Calculated properties

| compound | symmetry | case | functional | remark | result | experimental value |
|---|---|---|---|---|---|---|
| MoWSe4 | - | two-dimensional crystal | DFT-PBE | without LO-TO splitting | highest zone-center phonon 333 cm⁻¹ | - |
| CuAu-ordered AlGaN2 | P-4m2 | - | PBE+D3(BJ) | - | formation energy -0.99 eV per atom | - |
| SnSi2 | I-4m2 | - | MACE-MPA-0 (machine-learned potential) | without LO-TO splitting | highest zone-center phonon 371 cm⁻¹ | - |
| Al2PSb | P-4m2 | +2.4% shear strain between [110] and [001] | HSE06@PBE | - | theoretical smallest direct gap 1.201 eV | - |
| HfTa | P-3m1 | - | DFT-PBEsol | - | density of states within about 0.2 eV of the Fermi level 1.495 states/eV per atom; mean Fermi velocity 3.071 10⁵ m/s | - |
| tetragonal SrTiO3 | I4/mcm | -3.6% biaxial strain in the (001) plane | DFT-PBE | - | theoretical smallest direct gap 2.175 eV | unstrained SrTiO3 (perovskite, I4/mcm): band gap = 3.26 eV (single crystal, 3 K, optical absorption) |
| Al3Nb2Ti3 | P63/mcm | - | PET-OMAD-S (machine-learned potential) | - | volume 17.0 Å³ per atom | - |
| Cu5Ni2 | R-3m | +2.4% biaxial strain in the (0001) plane, other dimensions held | DFT (LDA) | - | theoretical band gap 0.00 eV | - |
| HFeSe2 | Cmcm | - | AM05 | doubtful: it includes the strain energy of another functional's geometry | formation energy -0.07 eV per atom | - |
| CoCaRb2F6 | P4/mmm | - | PBE+U | - | formation energy -3.19 eV per atom | - |
| Rh2LaAs2 | P4/nmm | - | vdW-DF | - | volume 20.2 Å³ per atom | - |
| TiSiO4 | F-43m | on the lattice of HfSiO4 | DFT-PBEsol | - | lowest optical phonon at the zone centre (negative if imaginary) 182.9 cm⁻¹; mean electronic relative permittivity 2.690; long-wavelength refractive index (mean over directions) 1.640; birefringence (extraordinary less ordinary index) 0.000 | - |
| Mg6CdZnO8 | P2/m | - | GLLB-SC | - | theoretical band gap 5.04 eV | - |
| Zn3B2VO8 | Pmc21 | - | DFT-r2SCAN | - | magnetic moment 0.07 μB per atom | - |
| ZrGa | P-6m2 | on the lattice of HfZr | PBE+SOC | - | density of states within about 0.2 eV of the Fermi level 1.243 states/eV per atom; mean Fermi velocity 3.280 10⁵ m/s | - |
| δ1-MoN | - | - | PET-MAD-S 1.6 (machine-learned potential) | - | elastic constant C44 90.00 GPa | - |